Simulation summary

Q: What does r²SCAN+U give for MgMnP2O7 (P-1)?
A: The TN is 4.9 K, the magnetic transition temperature from mean-field theory (MFT) is 10 K, the Weiss temperature is -3.9 K, the magnon bandwidth W is 1.4 meV, the max. magnon speed is 0.51 km s⁻¹ and the lowest spin-wave speed c_min is 0.10 km s⁻¹.

Task: estimate the r²SCAN+rVV10 result for C20H22Cl2N2O6PdS2 (P-1).
Answer: number of electrons in occupied 3p states per Cl atom 5.6 and DOS-weighted average of E − E_VBM over occupied Cl 3p states -1.78 eV

Q: What does r2SCAN give for Co5SiB2 (I4/mcm)?
A: The 3d-projected local density of states at the Fermi level per eV per cobalt atom is 0.44, the 3p-projected local density of states at the Fermi level per eV per silicon atom is 0.14 and the 2p-projected local density of states at the Fermi level per eV per boron atom is 0.16.

Task: estimate the r2SCAN result for Sn-119 Mossbauer data on octalithium stannate (R-3).
Answer: isomer shift at Sn nuclei (CaSnO3 or SnO2 standard) 0.18 mm/s, quadrupole splitting (QS) at the Sn site 0.12 mm/s, Vzz(Sn) -1.50 ×10²¹ V/m² and quadrupole asymmetry parameter for tin 0.00

Task: estimate the HSE06 result for TlNbO(P2O7) (P21/c).
Answer: theoretical min. direct gap 4.39 eV, theoretical electronic band gap Eg with SOC included 4.13 eV and theoretical minimum vertical band gap in the presence of SOC 4.38 eV

Q: What does r²SCAN+U shifted to the HSE06 gap give for K3U2ZrO9 (P3m1)?
A: The no(589 nm) is 2.07 and the refractive index along the c axis at 589 nm is 2.08.

Q: What does r2SCAN give for La9AlSn2 (P4/mmm)?
A: The magnetic moment per atom is 0.14 μB/atom.

Task: estimate the r²SCAN+U result for KFeCl3 (Pnma).
Answer: max. atomic-sphere spin moment ms 3.57 Bohr magnetons, splitting between spin-up and spin-down bands averaged over the top 1 eV of filled states 0.001 eV, mean spin-splitting energy over the first 1 eV of the unoccupied bands 0.00 eV and energy of the most stable non-altermagnetic spin configuration with respect to the most stable altermagnetic one 0.0 meV per magnetic atom
In experiments on it, the ordered moment is 4.1 μB (for Fe, 4.2 K, neutron powder diffraction).

Task: estimate the r2SCAN result for Hf2Co3Sn2 (R3m).
Answer: DOS at the Fermi level (SOC included) 0.55 per eV per atom

Task: estimate the r²SCAN+rVV10 shifted to the HSE06 gap result for C14H12Br2N8O4Pd (P-1).
Answer: n at 589 nm along the indicatrix axis 47° from the crystallographic c axis 1.71, principal refractive index at 589 nm (43° from a) 2.03 and n at 589 nm along the indicatrix axis 46° from the crystallographic c axis 2.05

Q: What does r2SCAN give for NiRu2Ir2 (C2/c)?
A: The number of electrons in occupied 3d states per Ni atom is 8.8, the DOS-weighted average of E − EF over occupied Ni 3d states is -2.19 eV, the number of electrons in occupied 4d states per Ru atom is 7.2, the DOS-weighted average of E − EF over occupied Ru 4d states is -3.43 eV, the number of electrons in occupied 5d states per Ir atom is 7.8 and the DOS-weighted average of E − EF over occupied Ir 5d states is -4.02 eV.

Q: What does r²SCAN+U give for zinc manganite (I41/a)?
A: The TN is 92 K, the magnetic transition temperature from mean-field theory (MFT) is 129 K, the Weiss temperature is -61 K, the magnon bandwidth W is 20 meV and the max. magnon speed is 4.8 km s⁻¹.
In the lab, ZnMn2O4 (I41/amd) shows a Néel temperature of 64.5 K (for two-dimensional order, by neutron diffraction, on a single crystal) and a Curie-Weiss temperature of -450 K.

Task: estimate the HSE06 result for Pb2VCl6 (R-3).
Answer: theoretical min. direct gap 2.54 eV and theoretical electronic band gap Eg with SOC included 1.98 eV

Q: What does r²SCAN+rVV10 give for Rb6InBi3 (P21/m)?
A: The DOS-weighted average of E − E_VBM over occupied Bi 6s states is -9.70 eV, the number of electrons in occupied 6p states per Bi atom is 4.3 and the DOS-weighted average of E − E_VBM over occupied Bi 6p states is -0.89 eV.

Q: What does r2SCAN give for Y6ScAl2 (C2/m)?
A: The average net Bader charge per Y atom is 0.56 e, the average net Bader charge per Sc atom is 1.01 e and the average net Bader charge per Al atom is -2.09 e.

Task: estimate the r²SCAN with spin–orbit coupling result for KNa2AgCl4 (Cmcm).
Answer: r²SCAN energy gap with spin-orbit interaction 3.71 eV